Calculations on a neutral Se vacancy (site 1 of 3) in Mo4S5Se3 [P3m1] (36-atom cell, from the pure elements) with SevenNet-0 (machine-learned potential) (remark: doubtful: it includes the strain energy of another functional's geometry) yield a formation energy E_f of 2.1 eV.
Calculations on neutral antisite S on the Se sublattice in Pb₂CdS₂Se [P3m1, trigonal] (24-atom supercell, elemental reference states) with PBEsol yield a formation energy E_f of 0.0 eV.
With PBEsol, we obtain for ZrVC₂ [R3̄m, rhombohedral] an average volume per atom of 11 Å³ per atom.
Calculations on Cu₂AlBSe₄ [I4̄, tetragonal] with LDA yield a m_e* of 0.14 m_0.
With LDA, we obtain for a neutral Hf vacancy (site 1 of 2) in Hf3Zr2N5 [R-3m] (30-atom cell) a N(E) within ~0.4 eV of E_F of 0.252 states/eV per atom.
Calculations on Cs₂ScTlCl₆ [Fm3̄m, cubic] with LDA yield an average volume per atom of 31 Å³ per atom.
Calculations on B substituting for C in ZrTaC2 [R-3m] (1 in 14) with PBEsol yield a lattice parameter a of 3.217 Å, a lattice parameter c of 15.86 Å, an average nearest-neighbor distance at the 6-coordinate dopant site of 2.305 Å and a relative change in mean atomic volume of 0.671 %.
Calculations on ordered Mg₀.₅Zn₀.₅O [P4/mmm, tetragonal] with r2SCAN yield a theoretical bandgap energy of 2.3 eV. When Mg0.5Zn0.5O (alloy, P63mc) is measured, the band gap is 4.5 eV (film).
Calculations on ZrTiSe₂S₂ [Cmmm, orthorhombic] with GFN1-xTB (tight binding) (remark: doubtful: it relaxed to a cell whose proportions differ from the given one's by over 8%) yield a maximum phonon frequency at Γ (simulation cell) of 358.8 cm⁻¹ and an E_mix (ref. ZrTiS₄ and ZrTiSe₄, both Cmmm) of -1.291 meV atom⁻¹.
Calculations on SnGeSe4 [P2/m] with PBE+D3(BJ) (remark: doubtful) yield a N(E) within ~0.2 eV of E_F of 0.136 states/eV per atom.
Calculations on Cu-site Pt in MgCuAs [P4/nmm, tetragonal] (site fraction 1/8) with vdW-DF-cx (remark: doubtful) yield a N(E) within ~0.4 eV of E_F of 0.162 states/eV per atom.
With PBE, we obtain for a two-dimensional structure of SnPtS₄ [C2/m, monoclinic] (1 monolayer) a valence band maximum below the vacuum level of 6.2 eV.
With HSE06@PBE, we obtain for rutile GeO2 [P42/mnm] a theoretical bandgap energy of 3.5 eV. As measured, GeO2 (P42/mnm) has an optical gap of 5.35 eV (rutile, direct-allowed transition).
With rSCAN, we obtain for Ga₃As₂Sb [P3m1, trigonal] a theoretical ε(lowest unoccupied) − ε(highest occupied) of 0.000 eV.
With HSE03, we obtain for Sn-site Ga (6-fold site) in Sn₃Ge₂SiN₈ [C2/m, monoclinic] (site fraction 1/6) a theoretical largest spacing between adjacent energy levels near the Fermi level of 1.808 eV, a theoretical ε(lowest unoccupied) − ε(highest occupied) of 0.000 eV, a total spin moment m_s of the cell of 1 μB and a max. atomic spin moment m_s of 0.135 μB.
Calculations on W-site Sc (site 4 of 4) in ordered WS₁.₇₅Te₀.₂₅ [P3m1, trigonal] (site fraction 1/12) with PBEsol (remark: doubtful: it includes the strain energy of another functional's geometry) yield a substitutional energy of -0.2 eV.